When chalcopyrite CdSiAs2 is calculated with GGA-PBEsol, the volume per atom is 24 A^3/atom.
We ran r²SCAN on BaSrMgZnSi2 (Pmm2) (1 + 1 superlattice) and found that its volume per atom is 26 A^3/atom.
When AgAuNiRhMg4 (No. 156) (3/3 SL) is calculated with PET-OMat-S (machine-learned potential), the volume per atom is 16 A^3/atom.
When BiAgPdBaSb (No. 129) (1/1 SL) is calculated with GGA-PBEsol, the volume per atom is 26 A^3/atom.
When Ni2Co2VTaSi6 (No. 6) (1/1 SL) is calculated with GGA-PBEsol, the volume per atom is 13 A^3/atom.
We ran EAM (force field) on CuAg (No. 166) and found that its volume per atom is 15 A^3/atom.
When ZnMgSr2P2F2 (No. 115) (1/1 SL) is calculated with mBEEF, the volume per atom is 19 A^3/atom.
We ran r²SCAN on cristobalite-type GeO2 (No. 92) and found that its volume per atom is 15 A^3/atom. When GeO2 (P42/mnm) is measured, the volume is 9.26 Å³/atom (diffraction).
We ran GGA-PBEsol on FeYC2 (No. 9) and found that its volume per atom is 12 A^3/atom.
When Gd2SbO2 (No. 139) is calculated with r²SCAN, the volume per atom is 20 A^3/atom.
We ran PET-OMat-S (machine-learned potential) on FeNiAu2 (P4mm) and found that its volume per atom is 15 A^3/atom.
We ran MACE-MPA-0 (machine-learned potential) on B2 AlCo and found that its volume per atom is 12 A^3/atom.
We ran HISS on tetrataenite (FeNi) and found that its volume per atom is 12 A^3/atom. Measurements on it find a volume of 11.49 Å³/atom (diffraction).
We ran GGA-PBEsol on Mn3Co (Pmmn) and found that its volume per atom is 10 A^3/atom.
We ran SevenNet-0 (machine-learned potential) on Ga3Al3Pt2Co4 (No. 47) (2/2 SL) (remark: doubtful: it relaxed to a cell whose proportions differ from the given one's by over 8%) and found that its volume per atom is 13 A^3/atom.
When Zn2IrRuMg2 (No. 8) (2/2 SL) is calculated with PET-OMat-S (machine-learned potential), the volume per atom is 15 A^3/atom.
When IrFe3Ti2Hf2 (No. 99) (2/2 SL) is calculated with GGA-PBEsol, the volume per atom is 14 A^3/atom.
When anatase TiO2 (No. 141) is calculated with GGA-PBEsol, the volume per atom is 11 A^3/atom. Measurements on TiO2 (I41/amd) find a volume of 11.37 Å³/atom (298 K, diffraction).
We ran GGA-PBEsol on CoSi2 (I4/mcm) and found that its volume per atom is 12 A^3/atom. Experimentally, CoSi2 (Fm-3m) has a volume of 12.87 Å³/atom (diffraction).
When Pb2SeS (No. 166) (1/1 SL) is calculated with WC, the volume per atom is 27 A^3/atom.
When Mg2CrMoN4 (P-6m2) (1 + 1 superlattice) is calculated with PET-OMat-S (machine-learned potential), the volume per atom is 9 A^3/atom.
We ran GGA-PBEsol on ZnSiAsP (No. 81) (2/2 SL) and found that its volume per atom is 20 A^3/atom.
When Sc4InGaS2 (P-3m1) (2 + 2 superlattice) is calculated with r²SCAN, the volume per atom is 20 A^3/atom.
We ran SevenNet-0 (machine-learned potential) on Ni2Rh4Sc2BC (No. 123) (2/2 SL) and found that its volume per atom is 13 A^3/atom.
We ran r²SCAN on CuZr2P2 (No. 194) and found that its volume per atom is 16 A^3/atom.
When La2VWN4 (Pmma) (2 + 2 superlattice) is calculated with PET-OMat-S (machine-learned potential), the volume per atom is 14 A^3/atom.
We ran PET-OMat-S (machine-learned potential) on Sb3S2 (No. 166) and found that its volume per atom is 26 A^3/atom.
We ran HSE on SnW3 (No. 223) and found that its volume per atom is 17 A^3/atom.
When HfAuGeSi (P4/nmm) is calculated with revTPSS, the volume per atom is 17 A^3/atom.
When AgLi3H4Se2S2 (No. 3) (2/2 SL) is calculated with r²SCAN, the volume per atom is 17 A^3/atom.
When GaZnNi2Pd2Hf2 (No. 115) (1/1 SL) is calculated with GGA-PBEsol, the volume per atom is 15 A^3/atom.
When In2CuAsS2 (No. 119) is calculated with LDA, the volume per atom is 23 A^3/atom.